First-principles data

[r2SCAN meta-GGA] Li₂CN₂ (lithium cyanamide) (space group I4/mmm, #139): calculated smallest direct band-gap energy E_g,dir = 4.06 eV
[r²SCAN, against HSE06's band edges] MgPb₂O₅ (space group Cmcm, #63), substitutional Li impurity at the Mg site: donor ionization energy ΔE_D from the conduction band edge = 0.03 eV, E_A − E_V = 1.42 eV, depth ΔE of the deepest defect level from the closer of E_c and E_v = 0.38 eV
[r2SCAN meta-GGA] Nb₂Ba₄O₉ (space group P-62m, #189): net magnetic moment μ = 0.00 μB/atom
[r²SCAN+rVV10] In₂AgAsS₂ (space group I-4m2, #119): density ρ = 5.17 g/cm³, decomposition energy ΔE_d (compound minus competing phases) = 54 meV per atom, cohesive energy of the solid = 3.41 eV/atom
[r²SCAN+rVV10] Tl₅Te₃ (space group I4/mcm, #140): net magnetic moment μ = 0.00 μB/atom
[r2SCAN meta-GGA] Mn₄Zr₃Ge₄ (space group Immm, #71): elastic shear modulus = 76 GPa, Young's modulus of elasticity = 185 GPa
[r²SCAN+rVV10] HfCu₂Sr₂Se₅ (space group C2/m, #12): ΔH_f = -1.46 eV/atom
[r²SCAN+D4] Bi₂Ge₃Se₆ (space group R3m, #160): average volume per atom = 25.9 A^3/atom
[r2SCAN meta-GGA] Cu₈PtB₇C₃₂N₃₂ (space group P-42m, #111): average volume per atom = 15.8 A^3/atom
[r2SCAN meta-GGA] Cu₃Se₂S (space group Cmcm, #63), neutral vacant Cu site, copper-rich environment: formation energy = 0.71 eV
[r2SCAN meta-GGA] Sc6Ga2O (space group P-3m1), (20-21) surface (remark: on (20−21), next to Sc): activation barrier E_a for H₂(ads) dissociation calculated with the r2SCAN functional = 0.18 eV, energy of the H₂ dissociation transition state with the r2SCAN functional = -0.03 eV, r2SCAN dissociative adsorption energy of H₂ (adjacent fragments) = -1.44 eV
[r²SCAN, against HSE06's band edges] AlSiCN (space group P3m1), interstitial As: donor ionization energy ΔE_D from the conduction band edge = 2.37 eV, E_A − E_V = 2.71 eV, depth ΔE of the deepest defect level from the closer of E_c and E_v = 2.04 eV
[DD-r²SCANH with spin-orbit coupling] ordered Mg₀.₄Cd₀.₆Te₀.₂S₀.₈ (space group I-4m2, #119): calculated band gap = 2.29 eV
[r2SCAN meta-GGA] FeMnB₂ (space group Pmc2₁, #26): net magnetic moment μ = 1.09 μB/atom [experimental value: FeMnB2 (alloy, Pnma): saturation moment per atom = 0.6816 μB (magnetometry)]
[DFT-LDA] MnHfSb₂ (space group P-3m1, #164), compare: elements: volume V calculated within the local density approximation (LDA) = 20.39 A^3/atom, energy of formation ΔE_f (DFT-LDA) = -0.189 eV/atom, LDA max. site moment = 2.54 μ_B
[r2SCAN meta-GGA] CdPd₆Nb (space group P4/mmm, #123), (1 1 2) surface: work function = 4.77 eV
[r²SCAN, against HSE06's band edges] ordered Ga₀.₅Al₀.₅As₀.₅P₀.₅ (space group R3m, #160), C interstitial defect: donor ionization energy ΔE_D from the conduction band edge = 1.64 eV, E_A − E_V = 1.72 eV, depth ΔE of the deepest defect level from the closer of E_c and E_v = 0.46 eV
[RPBE] YCrO₃ (yttrium chromite) (space group Pnma, #62), (1 0 0) surface: E_ads(H) from RPBE = -0.07 eV
[r²SCAN+rVV10] In₂SbSe (space group I4₁/amd, #141): bulk modulus = 61 GPa
[the study of adsorption in HSE06 (starting from r²SCAN's structures)] thortveitite-type indium disilicate, (1 1 0) surface: E_ads of OH (HSE06) = 2.22 eV
[r2SCAN meta-GGA] MnCu₄Te₄ (space group P-3m1, #164): average volume per atom = 22.9 A^3/atom
[DFT (PBEsol)] Ga₅Ag₇ (space group C2/m, #12): density ρ = 9.25 g/cm³, decomposition energy ΔE_d (compound minus competing phases) = 24 meV per atom, total density of states (TDOS) at E_F = 0.28 per eV per atom
[r²SCAN+rVV10] Ba₃SeO₆ (space group R-3, #148): average volume per atom = 15.6 A^3/atom
[r2SCAN meta-GGA] WTiSi (space group Pnma, #62): ΔH_f = -0.57 eV/atom
[r²SCAN+rVV10] ScSeS (space group P-1, #2): ΔH_f = -1.73 eV/atom
[r2SCAN meta-GGA] CrBaTeO₆ (space group C2, #5), (1 0 -1) surface: IP = 5.05 eV
[r²SCAN+rVV10] NbCrSe₅ (space group P2₁/m, #11): non-dispersion part of the exfoliation energy = 8.6 meV/Å²
[r2SCAN meta-GGA] InCdIr (space group Pmmm, #47), (0 0 1) surface: work function = 4.23 eV
[r2SCAN meta-GGA] VNb₂C₂ (space group C2/c, #15), (1 0 -1) surface: work function = 3.87 eV
[B3LYP] Mg₂₆LiSe₂₇ (space group Fm-3m, #225): average volume per atom = 21.1 A^3/atom
[HSE06+D3] matlockite-type lead fluorobromide: calculated smallest direct band-gap energy E_g,dir = 3.54 eV, calculated E_g (with SOC) = 3.21 eV, density ρ = 7.86 g/cm³, decomposition energy ΔE_d (compound minus competing phases) = -39 meV per atom
[r2SCAN meta-GGA] Au₄Sr₃Ge₄ (space group Immm, #71), neutral vacant Sr site, strontium-rich environment: formation energy = 3.59 eV